Formula; Symmetry; System; Method; Remark; Result; experiment
wurtzite gallium monophosphide; P63mc, No. 186; (10-10)-plane biaxial strain: +1.5%; PET-OMat-S (machine-learned potential); -; cell volume per atom 21.4 A^3/atom; unstrained GaP (F-43m): volume 20.24 Å³/atom (diffraction)
cubic calcium zirconium hexafluoride; Fm-3m, No. 225; (001)-plane biaxial strain: +0.8%; r²SCAN; without LO-TO splitting; maximum zone-center phonon frequency (no LO-TO splitting) 619 cm⁻¹; unstrained CaZrF6 (Fm-3m): highest zone-centre phonon 637 cm⁻¹ (powder, 295 K, micro-Raman)
MnCo; Pmma; at 2 GPa; MEAM (force field); -; frequency of the lowest Γ-point optical mode (negative values denote imaginary frequencies) 129.0 cm⁻¹; -
Sr1 Y1 Zn1; I4/mmm, No. 139; -; PBEsol; -; theoretical VBM–CBM gap 0.00 eV; -
silver aluminium diselenide; P3m1, No. 156; -; EV93; -; "mean electronic dielectric constant ε_∞ 8.570; isotropically averaged refractive index n(λ → ∞) 2.927"; AgAlSe2 (chalcopyrite, I-42d): refractive index 2.47
In3GaAs4; P-4m2; -0.75% biaxial strain in the (110) plane; PET-OMAD-S (machine-learned potential); -; cell volume per atom 26.7 A^3/atom; -
B2 N1 P1; Pmc21, No. 26; (001)-plane biaxial strain: +1.2%; r²SCAN0; -; theoretical minimum vertical band gap 2.715 eV; -
Rh7 Ta1; Fm-3m, No. 225; -; PET-MAD-S 1.6 (machine-learned potential); -; "aggregate compressional wave velocity V_P 5.671 km/s; polycrystalline transverse sound velocity 3.183 km/s; Debye temperature from elastic constants 436.7 K"; -